Simulation summary

Crystal  Symmetry  Case  lab value  Functional  Remark  Result
SrSnPCl  R3m  -  -  PET-OMat-S (machine-learned potential)  doubtful: it relaxed to a cell whose proportions differ from the given one's by over 8%  lowest optical phonon at the zone centre (negative if imaginary) 77.68 cm⁻¹
Ta$_{2}$MoLi  Fm$\bar{3}$m  -  -  r²SCAN  -  lowest optical phonon at the zone centre (negative if imaginary) 107.0 cm⁻¹
CuPt-ordered InGaSb$_{2}$  -  uniaxial [11$\bar{2}$0] strain of +1%  -  GGA-PBEsol  -  lowest optical phonon at the zone centre (negative if imaginary) 33.32 cm⁻¹
wurtzite InAs  P63mc  +2% uniaxial strain along [1-100]  -  PET-OMAD-S (machine-learned potential)  -  lowest optical phonon at the zone centre (negative if imaginary) 38.87 cm⁻¹
matlockite-type SrFCl  P4/nmm  -  electronic permittivity = 2.71 (in the basal plane), refractive index = 1.627 (at 589 nm, least principal value)  GGA-PBEsol  -  lowest optical phonon at the zone centre (negative if imaginary) 104.8 cm⁻¹; mean electronic relative permittivity 2.992; long-wavelength refractive index (mean over directions) 1.730; birefringence (extraordinary less ordinary index) -0.019
2H-germanium  -  +3.6% biaxial strain parallel to (10$\bar{1}$0)  -  Tersoff (force field)  -  lowest optical phonon at the zone centre (negative if imaginary) 109.9 cm⁻¹
indium(II) telluride (InTe)  C2/m  -  -  SevenNet-0+D3(BJ) (machine-learned potential)  doubtful: it relaxed to a cell whose proportions differ from the given one's by over 8%  lowest optical phonon at the zone centre (negative if imaginary) 23.56 cm⁻¹
BaCdF4  R-3m  -  -  GGA-PBE  -  lowest optical phonon at the zone centre (negative if imaginary) 45.34 cm⁻¹
In2GaP2As  Imm2  -  -  GGA-PBEsol  -  lowest optical phonon at the zone centre (negative if imaginary) 65.37 cm⁻¹
BaCaZr$_{2}$O$_{6}$  P4/mmm  -  -  GGA-PBE  -  lowest optical phonon at the zone centre (negative if imaginary) -141.1 cm⁻¹; mean electronic relative permittivity 4.757; long-wavelength refractive index (mean over directions) 2.181; birefringence (extraordinary less ordinary index) 0.000
KNbO3  Amm2  +2% uniaxial strain along [100], other dimensions held  unstrained KNbO3 (Amm2): electronic permittivity = 4.69  GGA-PBE  -  lowest optical phonon at the zone centre (negative if imaginary) -205.7 cm⁻¹; mean electronic relative permittivity 5.200
TaNbS$_{5}$  I4mm  -  -  MACE-MPA-0 (machine-learned potential)  -  lowest optical phonon at the zone centre (negative if imaginary) -91.14 cm⁻¹
In2Ga3AlSb6  P3m1  -  -  SevenNet-0 (machine-learned potential)  -  lowest optical phonon at the zone centre (negative if imaginary) 22.34 cm⁻¹
Ca3CTe  Pm-3m  -0.75% uniaxial strain along [001]  -  RPBE  -  lowest optical phonon at the zone centre (negative if imaginary) 61.06 cm⁻¹
tin(IV) oxide (SnO$_{2}$)  P4$_{2}$/nmc  at the lattice parameters of ZrO$_{2}$  -  PBEsol+SOC  -  lowest optical phonon at the zone centre (negative if imaginary) -88.92 cm⁻¹
Si5C4Ge  P3m1  -  -  PET-OMAD-S (machine-learned potential)  -  lowest optical phonon at the zone centre (negative if imaginary) 22.29 cm⁻¹
Au$_{2}$PdSn$_{3}$  P$\bar{3}$m1  -  -  MACE-MPA-0 (machine-learned potential)  -  lowest optical phonon at the zone centre (negative if imaginary) 28.39 cm⁻¹
MgCdHgSe3  P3m1  -  -  PET-MAD-S 1.6 (machine-learned potential)  -  lowest optical phonon at the zone centre (negative if imaginary) 24.77 cm⁻¹
Hg$_{2}$SSe  P3m1  -3% biaxial strain parallel to (0001)  -  Stillinger-Weber (force field)  -  lowest optical phonon at the zone centre (negative if imaginary) 49.59 cm⁻¹
Ti$_{2}$CSn MAX phase  -  -  -  WC  -  lowest optical phonon at the zone centre (negative if imaginary) 70.24 cm⁻¹
NbWSe$_{4}$  P$\bar{6}$m2  -  -  rVV10  -  lowest optical phonon at the zone centre (negative if imaginary) 20.13 cm⁻¹
ZnCd$_{2}$Se$_{2}$Te  P3m1  -  -  GGA-PBE  -  lowest optical phonon at the zone centre (negative if imaginary) 31.48 cm⁻¹
MgCd$_{2}$ZnO$_{4}$  Pm  -  -  MACE-MPA-0 (machine-learned potential)  -  lowest optical phonon at the zone centre (negative if imaginary) 64.78 cm⁻¹
LaSi$_{2}$NbO$_{8}$  I$\bar{4}$m2  -  -  MACE-MPA-0+D3(BJ) (machine-learned potential)  -  lowest optical phonon at the zone centre (negative if imaginary) 87.39 cm⁻¹